DFT results

With MACE-MPA-0 (machine-learned potential), we obtain for Ta3Mo2 (space group Fmmm) a formation energy of -0.06 eV per atom.
Calculations on a sheet of P2S3 (space group P-1) (1 layer) with DFT (LDA) (remark: doubtful: it includes the strain energy of another functional's geometry) yield a formation energy of -0.16 eV per atom.
With PET-OMAD-S (machine-learned potential), we obtain for TiPdSi2 (space group Pmc21) a formation energy of -0.56 eV per atom.
Experiment gives ZrO2 (P21/c) a formation enthalpy of -1101 kJ/mol (at 298.15 K). With SevenNet-0 (machine-learned potential), we obtain for monoclinic ZrO₂ a formation energy of -3.38 eV per atom.
With DFT (r2SCAN), we obtain for BiSbSe₃ (space group R3m) (remark: doubtful: it includes the strain energy of another functional's geometry) a formation energy of -0.33 eV per atom.
With DFT-PBEsol, we obtain for InAu₃ (space group Pmmn) a formation energy of -0.14 eV per atom.
Calculations on AgBiPI (space group R3m) with DFT-PBEsol yield a formation energy of -0.09 eV per atom.
With PET-MAD-S 1.6 (machine-learned potential), we obtain for Sn₃C₅ (space group P-43m) a formation energy of 1.12 eV per atom.
With DFT (r2SCAN), we obtain for 1T-RhTe₂ (space group P-3m1) a formation energy of -0.43 eV per atom.
Calculations on a two-dimensional crystal of Zn₂PBr (space group P3m1) (1L) with r2SCAN+D3(BJ) yield a formation energy of -0.46 eV per atom.
Calculations on Ca₆Ge₂SO (space group Fm-3m) with DFT (LDA) yield a formation energy of -1.44 eV per atom.
Calculations on ordered In₀.₄Al₀.₄Ga₀.₂As (space group C2) with DFT (LDA) yield a formation energy of -0.35 eV per atom.
Calculations on InGaO₃ (space group R-3) with revPBE (remark: doubtful: it includes the strain energy of another functional's geometry) yield a formation energy of -1.50 eV per atom.
With DFT (r2SCAN), we obtain for ordered In₀.₅Ga₀.₅ (space group Pm-3m) a formation energy of 0.12 eV per atom.
With DFT (LDA), we obtain for ordered TiGe₀.₅Si₀.₅O₄ (space group C2) a formation energy of -2.87 eV per atom.
With MS2, we obtain for Mo₂Nb (space group P-3m1) (remark: doubtful: it includes the strain energy of another functional's geometry) a formation energy of 0.31 eV per atom.